First-principles data

Co2O(PO4) (Pnma, No. 62) / r²SCAN+U / calculated density 4.42 g cm⁻³ / formation energy with respect to competing phases 12 meV/atom
β-NaFeO2-type LiGaSe2 / PBE / atomic volume 24.1 Å³/atom; vs measured: volume 22.98 Å³/atom (diffraction)